Computed values

According to r²SCAN, orthorhombic O6Ta2Zn has an atomic volume of 11.3 Å3/atom. As measured, it has a volume of 11.32 Å³/atom (diffraction).

According to r2SCAN+rVV10, B18Li3Ti8 [#187] has an atomic volume of 9.3 Å3/atom.

According to r²SCAN, H4HgRb2 [#70] has an atomic volume of 21.9 Å3/atom.

According to revTPSS, Hf4Mg3N8Zr [#115] has an atomic volume of 11.3 Å3/atom.

At the r²SCAN level, LiZnTlGeP4 [I-4] shows an atomic volume of 23.1 Å3/atom.

According to r2SCAN+U, Al2VO4 [Pnma] has an atomic volume of 10.2 Å3/atom.

According to r2SCAN+rVV10, CsKC4Bi3Se [Pm] has an atomic volume of 26.1 Å3/atom.

According to r2SCAN+rVV10, O3Pb2Ra3 [#129] has an atomic volume of 25.0 Å3/atom.

According to r2SCAN+D4, dehydroxylated pyrophyllite (Al2O11Si4) [#2] has an atomic volume of 12.8 Å3/atom. As measured, it has a volume of 13.02 Å³/atom (diffraction).

At the r2SCAN+rVV10 level, NaPrTe2 [#166] shows an atomic volume of 33.3 Å3/atom. Experiment gives NaPrTe2 (Fd-3m) a volume of 33.19 Å³/atom (diffraction).

According to r²SCAN, Ge3Ni12Ta [#123] has an atomic volume of 11.3 Å3/atom.

According to HSE, Cu2HgO4Si [#31] has an atomic volume of 12.3 Å3/atom.